{"formula": "TiSiC₂", "sg": "P6₃mc", "xc": "PET-OMat-S (machine-learned potential)", "remark": "doubtful", "mean lattice thermal conductivity at 300 K [W/(m K)]": 46.30, "lattice thermal conductivity across the c axis at 300 K [W/(m K)]": 56.27, "lattice thermal conductivity along the c axis at 300 K [W/(m K)]": 26.37, "mean lattice thermal conductivity at 300 K with a single isotope of each element [W/(m K)]": 48.04}
{"formula": "ordered Mg₀.₂₅Zn₀.₇₅Se₀.₇₅Te₀.₂₅", "sg": "Amm2", "xc": "DFT-PBEsol", "shear modulus (Hill average) [GPa]": 22.81, "Young's modulus (Hill average) [GPa]": 60.24, "Poisson's ratio (Hill average)": 0.321, "longitudinal speed of sound in a polycrystal [km/s]": 4.190, "transverse speed of sound in a polycrystal [km/s]": 2.153, "elastic Debye temperature [K]": 246.6}
{"formula": "ordered In₀.₅Ga₀.₅As₀.₂₅Sb₀.₇₅", "sg": "P4̄m2", "case": "fixed In₂Al₂AsSb₃ cell", "xc": "DFT-PBEsol", "computed band gap [eV]": 0.00}
{"formula": "tialite (Al₂TiO₅)", "case": "(100)-plane biaxial strain: +1.5%, cell clamped out of plane", "xc": "DFT (r2SCAN)", "energy relative to the unstrained cell [meV/atom]": 5.732, "mean in-plane stress, positive in tension [GPa]": 5.790}
{"formula": "CuGeBi", "sg": "F4̄3m", "xc": "DFT (LDA)", "density of states within about 0.2 eV of the Fermi level [states/eV per atom]": 0.324, "mean Fermi velocity [10⁵ m/s]": 6.942, "elastic constant C11 [GPa]": 130.4, "elastic constant C12 [GPa]": 57.56, "elastic constant C44 [GPa]": -1.33}
{"formula": "ordered In₀.₈Ga₀.₂P", "sg": "I4̄", "xc": "hybrid DFT (HSE06)", "lattice constant a [Å]": 9.186, "lattice constant c [Å]": 5.815, "density [g/cm³]": 4.629, "mean distance to the nearest neighbour [Å]": 2.464, "shortest distance from Ga to its first shell of neighbours [Å]": 2.385, "longest distance from Ga to its first shell of neighbours [Å]": 2.385}
{"formula": "FrBe₂BO₃F₂", "sg": "R32", "case": "+2% biaxial strain parallel to (0001)", "xc": "BEEF-vdW", "volume [Å³/atom]": 15.1}
{"formula": "ordered Ba₀.₅Sr₀.₅AlGaO₄", "sg": "P3̄", "case": "+1% biaxial strain parallel to (0001)", "xc": "hybrid DFT (HSE06)", "computed band gap [eV]": 5.31}
{"formula": "K₃HF₂", "sg": "Immm", "xc": "DFT (r2SCAN)", "formation energy [eV/atom]": -2.04}
{"formula": "Rh₂Ni₂Mg₃In", "sg": "Fmmm", "xc": "DFT-PBEsol", "formation energy [eV/atom]": -0.34}
{"formula": "MoW7", "sg": "P4/mmm", "xc": "DFT (r2SCAN)", "density [g/cm³]": 18.08, "mean distance to the nearest neighbour [Å]": 2.742, "lattice constant a [Å]": 4.479, "lattice constant c [Å]": 6.332, "mean distance from the Mo site to its 8 nearest neighbours [Å]": 2.741}
{"formula": "InSbSeTe₂", "sg": "C2/m", "xc": "r²SCAN+D3(BJ)", "volume [Å³/atom]": 30.4}
{"formula": "B1 ZnO", "case": "uniaxial strain ε = -1% along [111]", "measured": "unstrained ZnO (P63mc): volume 11.90 Å³/atom (298 K, diffraction)", "xc": "vdW-DF-cx", "volume [Å³/atom]": 9.8}
{"formula": "K₂TiBr₄Cl₂", "sg": "I4/mmm", "xc": "DFT (r2SCAN)", "lowest optical phonon at the zone centre (negative if imaginary) [cm⁻¹]": -34.71, "mean electronic relative permittivity": 3.609, "long-wavelength refractive index (mean over directions)": 1.900}
{"formula": "CoSnCl5F", "sg": "P1", "xc": "hybrid DFT (HSE06)", "largest spin moment on one atom [μB]": 2.675}
{"formula": "Mg₂LaCuP₃", "sg": "P6₃/mmc", "xc": "hybrid DFT (HSE06)", "lowest optical phonon at the zone centre (negative if imaginary) [cm⁻¹]": 24.81}
{"formula": "GePb₅C₂", "sg": "R3m", "xc": "DFT (r2SCAN)", "density of states within about 0.2 eV of the Fermi level [states/eV per atom]": 0.284}
{"formula": "hexagonal Sb₂Te", "case": "+3% biaxial strain parallel to (0001)", "xc": "r²SCAN+rVV10", "computed band gap [eV]": 0.00}
{"formula": "Sc₃Pb", "sg": "Pm3̄m", "xc": "PET-OMat-S (machine-learned potential)", "remark": "without LO-TO splitting", "highest zone-center phonon [cm-1]": 204}
{"formula": "Ga₂B₂AsSb₃", "sg": "R3m", "xc": "MACE-MPA-0 (machine-learned potential)", "lowest optical phonon at the zone centre (negative if imaginary) [cm⁻¹]": 41.12}
{"formula": "Pt₂Si₂S₅O", "sg": "Cm", "xc": "r²SCAN+rVV10", "mean distance from S to its 2 nearest neighbours [Å]": 2.208, "mean distance from O to its 2 nearest neighbours [Å]": 1.749}
{"formula": "YPt₂Ge₂", "sg": "I4/mmm", "xc": "DFT (r2SCAN)", "density of states within about 0.2 eV of the Fermi level [states/eV per atom]": 0.482}
{"formula": "W3MoCo2", "sg": "Fmm2", "xc": "PET-OMat-S (machine-learned potential)", "remark": "without LO-TO splitting", "highest zone-center phonon [cm-1]": 353}
{"formula": "La₂O₂Te", "sg": "P3̄m1", "xc": "LDA (VWN)", "electron effective mass [m_e]": 0.69}